compound, symmetry, case, theory, remark, result, experiment
Zn2HgS3 (010), Fdd2, -, r2SCAN+rVV10, -, surface energy σ 0.52 J m-2, -
GaScO3, Pm-3m, -, hybrid DFT (HSE06), -, theoretical smallest valence-to-conduction band separation at the same k-point 3.54 eV, -
ThTe, Pm-3m, -, r2SCAN+rVV10, -, modulus of rigidity 57 GPa; modulus of elasticity 142 GPa, -
Pt5Y (30-31), P6/mmm, -, DFT (r2SCAN), -, work function φ 4.75 eV, -
Pd5InP, P4/mmm, -, DFT (r2SCAN), -, magnetic moment 0.00 μB per atom, -
calcite-type AlBO3, R-3c, neutral vacant O site (Va_{O}), r2SCAN with the RPA's correction, -, formation energy of a neutral O vacancy including the random phase approximation correction 7.23 eV, -
Pb2MnTeO6, C2/m, -, r2SCAN+U, -, magnetic moment 0.00 μB per atom, -
Sn4CrCa23O32, P2/m, -, r2SCANh, -, E_f -2.92 eV/atom, -
Ga3Hf10Sb3 (100), Fmm2, -, DFT (r2SCAN), -, work function φ 3.66 eV, -
HoMn6Sn4Ge2, P6/mmm, (0001) surface, RPBE, -, surface energy σ 0.77 J m-2, -
Ga4Au4Ca3 (114), Immm, -, DFT (r2SCAN), -, work function φ 3.63 eV, -
AlPt2Mg, Fm-3m, -, DFT (r2SCAN), -, magnetic moment 0.00 μB per atom, -
alpha-Al2SrO4, -, -, DD-RSH-CAM with spin-orbit coupling, -, "theoretical smallest vertical gap relative to the band gap Eg, both from DD-RSH-CAM 0.09 eV", -
Ga5Cu3Y2, Ibam, -, "r2SCAN, quasi-harmonic to first order", -, mean linear thermal expansion coefficient at room temperature from r2SCAN 14.3 ×10⁻⁶ K⁻¹; r²SCAN mean coefficient of linear thermal expansion (CLTE) between 300 and 1000 K 14.8 ×10⁻⁶ K⁻¹; average Grüneisen parameter at room temperature (r2SCAN) 1.81; constant-volume thermal pressure coefficient at room temperature from the r2SCAN functional 4.21 MPa/K, -
BiTaO4, P-1, -, DFT (r2SCAN), -, mean atomic volume 13.6 Å3/atom, BiTaO4 (Pnna): volume = 13.72 Å³/atom (diffraction)
Li6Pt2Cu, P6/mmm, -, DFT (r2SCAN), -, E_f -0.39 eV/atom, -
K2Te3, Pnma, -, r2SCAN+rVV10, -, formation energy E_f of the most favorable swap defect between two different elements 1.34 eV, -
NiSrTeO6, P312, -, r2SCAN+rVV10, -, mean atomic volume 13.0 Å3/atom, -
Sn2Cd2AsP3, C2, -, r2SCAN+rVV10, -, magnetic moment 0.00 μB per atom, -
Ti3Se, Cmcm, Ga interstitial defect (Ga_{i}), DFT (r2SCAN), "with one Se atom pushed out of its site, with the framework broken", binding energy of an extra gallium atom to the host lattice -1.21 eV, -
GaFe3Si2, P-3m1, -, DFT (r2SCAN), -, magnetic moment 0.00 μB per atom, -
ZnGaAlSe4, I-4, -, DFT (r2SCAN), -, E_f -0.88 eV/atom, -
Cd2SnGeP4, I-4, -, DFT (r2SCAN), -, calculated density 4.68 g/cm^3; formation energy ΔEcp relative to the most competing phases 3 meV/atom; cohesive energy 3.02 eV/atom, -
SrLa2SnO6, R-3, -, "r2SCAN+U ΔSCF, scaled to measurement", -, estimated energy of the first Ce³⁺ 4f–5d absorption band 3.65 eV, -